| Compound | Space group | Theory | Cell volume per atom [A^3/atom] | measured |
|---|---|---|---|---|
| Zr3Ir2RhAl3 | P-62m | MACE-MPA-0 (machine-learned potential) | 17.4 | - |
| MgAg8In2 | C2/m | DFT-r2SCAN | 18.2 | - |
| Zr2Ta3Ge4 | P21/c | DFT-r2SCAN | 17.4 | - |
| Sc2Ni2GaSi | C2/m | DFT-PBEsol | 14.3 | - |
| PdNiGe | P4/nmm | DFT-PBEsol | 13.3 | - |
| Cr2Mn | P-3m1 | r²SCAN+rVV10 | 11.0 | - |
| SnGe5Si2 | I-4 | SevenNet-0 (machine-learned potential) | 24.0 | - |
| TaWN | P4/nmm | HISS | 12.2 | - |
| Y3Zn2Ga | C2/m | DFT-PBEsol | 21.9 | - |
| CuAgGeS3 | P1 | DFT-r2SCAN | 20.1 | - |
| TaTe4 | P4/mcc | PET-OMAD-S (machine-learned potential) | 28.8 | TaTe4 (P4cc): volume = 28.89 Å³/atom (diffraction) |
| BaSnF6 | Fm-3m | DFT-r2SCAN | 23.7 | - |